DFT results

According to DFT-PBEsol, AuSi4 (space group Ccce, No. 68) (at 5 GPa) has a lattice constant a of 5.525 Å, a lattice constant b of 9.981 Å, a lattice constant c of 5.566 Å, a density of 6.693 g/cm³, a mean distance to the nearest neighbour of 2.416 Å and a shortest distance from Si to its first shell of neighbours of 2.385 Å. According to PBE+D3(BJ), Mo2Re2S5Se3 (space group Cm, No. 8) ((100)-plane biaxial strain: +3.6%) has a lattice constant a of 24.86 Å, a lattice constant b of 3.269 Å, a lattice constant c of 5.696 Å, a density of 7.077 g/cm³, a mean distance to the nearest neighbour of 2.433 Å and a shortest distance from Se to its first shell of neighbours of 2.517 Å. According to PBE+U, K3CdFe2F9 (space group P4/mmm, No. 123) has a lattice constant a of 4.330 Å and a lattice constant c of 12.68 Å. According to DFT-PBE, Sr2ZrRuO6 (space group I4/m, No. 87) (uniaxial strain ∥ [001]: -1%) has a lattice constant a of 5.720 Å, a lattice constant c of 8.085 Å, a density of 5.819 g/cm³, a mean distance to the nearest neighbour of 2.131 Å, a shortest distance from Sr to its first shell of neighbours of 2.652 Å and a longest distance from Sr to its first shell of neighbours of 3.084 Å. According to DFT-PBE, In3B3P5As (space group P3m1) (+1% uniaxial strain along [0001]) has a lattice constant a of 3.686 Å, a lattice constant c of 19.33 Å, a density of 4.428 g/cm³, a mean distance to the nearest neighbour of 2.201 Å, a shortest distance from P to its first shell of neighbours of 1.968 Å and a longest distance from P to its first shell of neighbours of 2.512 Å. According to DFT-PBEsol, Mg2GeO2Se2 (space group Cm, No. 8) (uniaxial strain ∥ [010]: -3%) has a lattice constant a of 10.87 Å, a lattice constant b of 8.933 Å, a lattice constant c of 5.618 Å, a density of 3.789 g/cm³, a mean distance to the nearest neighbour of 1.998 Å and a shortest distance from Mg to its first shell of neighbours of 1.892 Å. At the DFT (LDA) level, In4PAs3 (space group Pmm2, No. 25) shows a lattice constant a of 4.219 Å, a lattice constant b of 8.442 Å, a lattice constant c of 5.969 Å, a density of 5.584 g/cm³ and a mean distance to the nearest neighbour of 2.566 Å. At the DFT-PBE level, Pt2Ni6GeSi7 (space group Pm, No. 6) ((001)-plane biaxial strain: -3%) shows a lattice constant a of 5.160 Å, a lattice constant b of 3.330 Å, a lattice constant c of 11.98 Å, a density of 8.164 g/cm³, a mean distance to the nearest neighbour of 2.314 Å and a shortest distance from Ge to its first shell of neighbours of 2.380 Å. At the DFT-PBEsol level, Ga5AlP3As3 (space group Pmm2, No. 25) shows a lattice constant a of 3.928 Å, a lattice constant b of 3.928 Å, a lattice constant c of 16.63 Å, a density of 4.486 g/cm³, a mean distance to the nearest neighbour of 2.398 Å and a shortest distance from Ga to its first shell of neighbours of 2.372 Å. According to DFT-PBEsol, Sn2Ge3SiN8 (space group Cm) has a lattice constant a of 10.29 Å, a lattice constant b of 5.942 Å, a lattice constant c of 6.001 Å, a density of 6.564 g/cm³, a mean distance to the nearest neighbour of 1.946 Å and a β of the conventional cell of 124.8 °. According to DFT (r2SCAN), In3GaSe4 (space group I-42m, No. 121) (uniaxial strain ∥ [001]: +1.5%) has a lattice constant a of 8.099 Å, a lattice constant c of 6.690 Å, a density of 5.526 g/cm³, a mean distance to the nearest neighbour of 2.692 Å, a shortest distance from Ga to its first shell of neighbours of 2.445 Å and a longest distance from Ga to its first shell of neighbours of 2.445 Å. According to DFT-PBE, VHfTaC3 (space group P-3m1) (-0.8% uniaxial strain along [0001]) has a lattice constant a of 3.162 Å, a lattice constant c of 15.12 Å, a density of 11.32 g/cm³, a mean distance to the nearest neighbour of 2.194 Å, a shortest distance from Hf to its first shell of neighbours of 2.256 Å and a longest distance from Hf to its first shell of neighbours of 2.309 Å. According to PBE+U, Mn2Zr2O7 (space group Ima2, No. 46) has a lattice constant a of 7.121 Å, a lattice constant b of 10.73 Å and a lattice constant c of 7.996 Å. At the PBE+D3(BJ) level, WSSe (space group P3m1, No. 156) shows a lattice constant a of 3.215 Å, a lattice constant c of 24.91 Å, a density of 8.783 g/cm³ and a mean distance to the nearest neighbour of 2.462 Å. At the r2SCAN+D3(BJ) level, W2Mo2Se3Te5 (space group Pm, No. 6) ((001)-plane biaxial strain: -0.75%) shows a lattice constant a of 6.095 Å, a lattice constant b of 3.394 Å, a lattice constant c of 13.84 Å, a density of 8.323 g/cm³, a mean distance to the nearest neighbour of 2.642 Å and a shortest distance from Mo to its first shell of neighbours of 2.522 Å. At the PBE+D3(BJ) level, FeTaP2I2 (space group P-6m2, No. 187) ((0001)-plane biaxial strain: -1.6%) shows a lattice constant a of 3.375 Å, a lattice constant c of 12.02 Å, a density of 7.735 g/cm³, a mean distance to the nearest neighbour of 2.539 Å, a shortest distance from Fe to its first shell of neighbours of 2.265 Å and a longest distance from Fe to its first shell of neighbours of 2.265 Å. At the DFT-PBE level, Ag3Cu3N2 (space group P-4m2, No. 115) (uniaxial strain ∥ [110]: +1.5%) shows a lattice constant a of 4.101 Å, a lattice constant c of 8.148 Å, a density of 6.574 g/cm³, a mean distance to the nearest neighbour of 2.009 Å, a shortest distance from Cu to its first shell of neighbours of 1.897 Å and a longest distance from Cu to its first shell of neighbours of 2.050 Å. According to DFT-PBEsol, Sn2GeSiO8 (space group P2/m, No. 10) ((001)-plane biaxial strain: -2%) has a lattice constant a of 4.454 Å, a lattice constant b of 2.949 Å, a lattice constant c of 9.320 Å, a density of 6.324 g/cm³, a mean distance to the nearest neighbour of 1.876 Å and a shortest distance from Ge to its first shell of neighbours of 1.894 Å. According to DFT (r2SCAN), Hf3SiO8 (space group Immm, No. 71) (Immm configuration) has a lattice constant a of 6.175 Å, a lattice constant b of 6.563 Å, a lattice constant c of 6.627 Å, a density of 8.552 g/cm³ and a mean distance to the nearest neighbour of 1.908 Å. At the DFT-PBEsol level, Ta3SbO10 (space group P4mm, No. 99) shows a lattice constant a of 5.276 Å, a lattice constant c of 9.420 Å, a density of 5.222 g/cm³, a mean distance to the nearest neighbour of 1.904 Å, a shortest distance from O to its first shell of neighbours of 1.866 Å and a longest distance from O to its first shell of neighbours of 1.934 Å. According to DFT-PBEsol, YNi2B2C (space group I4/mmm, No. 139) has a lattice constant a of 3.506 Å, a lattice constant c of 10.30 Å, a density of 6.290 g/cm³ and a mean distance to the nearest neighbour of 1.847 Å. In the lab, it shows a = 3.533 Å (diffraction). At the DFT-PBEsol level, NiPtAg6Cu8 (space group Pm, No. 6) ((010)-plane biaxial strain: +2.4%) shows a lattice constant a of 4.778 Å, a lattice constant b of 2.658 Å, a lattice constant c of 17.75 Å, a density of 10.42 g/cm³, a mean distance to the nearest neighbour of 2.578 Å and a shortest distance from Pt to its first shell of neighbours of 2.593 Å. According to DFT-PBE, MnFe4Pt2Ni3 (space group Pm) has a lattice constant a of 6.357 Å, a lattice constant b of 2.666 Å, a lattice constant c of 7.719 Å, a density of 11.09 g/cm³, a mean distance to the nearest neighbour of 2.526 Å and a β of the conventional cell of 104.8 °. According to DFT-PBEsol, SiO2 (space group Pna2_1, No. 33) has a lattice constant a of 5.086 Å, a lattice constant c of 5.030 Å, a density of 2.224 g/cm³, a mean distance to the nearest neighbour of 1.630 Å, a shortest distance from O to its first shell of neighbours of 1.630 Å and a longest distance from O to its first shell of neighbours of 1.632 Å. Measurements on SiO2 (hexagonal) find a density of 2650 kg/m³ (298 K). At the DFT-PBE level, KLaTi2O6 (space group P4/mmm) (-2.4% biaxial strain in the (001) plane) shows a lattice constant a of 3.839 Å, a lattice constant c of 8.042 Å, a density of 5.180 g/cm³, a mean distance to the nearest neighbour of 2.100 Å, a shortest distance from La to its first shell of neighbours of 2.667 Å and a longest distance from La to its first shell of neighbours of 2.715 Å. At the DFT-PBEsol level, AgBSi (space group P6_3/mmc, No. 194) (at 5 GPa) shows a lattice constant a of 3.402 Å, a lattice constant c of 7.895 Å, a density of 6.162 g/cm³, a mean distance to the nearest neighbour of 2.237 Å, a shortest distance from Si to its first shell of neighbours of 1.964 Å and a longest distance from Si to its first shell of neighbours of 1.964 Å. According to PBE+U, BaCoV3O10 (space group P-1, No. 2) has a lattice constant a of 6.232 Å, a lattice constant b of 7.426 Å and a lattice constant c of 9.504 Å. At the DFT-PBE level, WTi3Si4 (space group Pm, No. 6) (at 2.5 GPa) shows a lattice constant a of 4.939 Å, a lattice constant b of 3.671 Å, a lattice constant c of 6.370 Å, a density of 6.323 g/cm³, a mean distance to the nearest neighbour of 2.464 Å and a shortest distance from Ti to its first shell of neighbours of 2.523 Å. According to PBE+D3(BJ), WReS4 (space group P-6m2) (at 2 GPa) has a lattice constant a of 3.119 Å, a lattice constant c of 11.78 Å, a density of 8.334 g/cm³, a mean distance to the nearest neighbour of 2.397 Å and a mean distance from the W site to its 6 nearest neighbours of 2.400 Å. According to DFT-PBE, Cr4MnIn (space group P6_3mc, No. 186) has a lattice constant a of 4.839 Å and a lattice constant c of 7.907 Å. According to DFT-PBE, Li2HfWO6 (space group R3, No. 146) has a lattice constant a of 5.207 Å, a lattice constant c of 13.94 Å, a density of 7.186 g/cm³, a mean distance to the nearest neighbour of 1.966 Å, a shortest distance from Hf to its first shell of neighbours of 2.015 Å and a longest distance from Hf to its first shell of neighbours of 2.160 Å. At the DFT-PBEsol level, Sr3ZrSn2O9 (space group Cmmm, No. 65) shows a lattice constant a of 5.770 Å, a lattice constant b of 17.31 Å, a lattice constant c of 4.102 Å, a density of 5.962 g/cm³, a mean distance to the nearest neighbour of 2.195 Å and a shortest distance from Sr to its first shell of neighbours of 2.805 Å.